formula & space group & method & atomic volume [Å3/atom] & expt. \\
\hline
CuGeSi$_{3}$As$_{3}$ & Pmn2$_{1}$, orthorhombic & r²SCAN & 21 & - \\
ThGe (thorium germanide) & P6$_{3}$/mmc, hexagonal & r²SCAN & 28 & ThGe (Fm-3m): volume 27.63 Å³/atom (diffraction) \\
intermetallic TiV$_{5}$W$_{3}$Ag & Pmma, orthorhombic & r²SCAN & 15 & - \\
copper germanide (Cu$_{3}$Ge) & P6$_{3}$/mmc, hexagonal & r²SCAN & 13 & - \\
Ag2CuAsSe4 & I-4 & r2SCAN+rVV10 & 24 & - \\
Cu$_{4}$SiS$_{4}$ & Pnma, orthorhombic & r²SCAN & 16 & - \\
Zr$_{5}$Ge$_{3}$O$_{16}$ & C2, monoclinic & r²SCAN & 11 & - \\
tin telluride (SnTe) & Pnma, orthorhombic & r²SCAN & 34 & SnTe (Fm-3m): volume 31.45 Å³/atom (diffraction) \\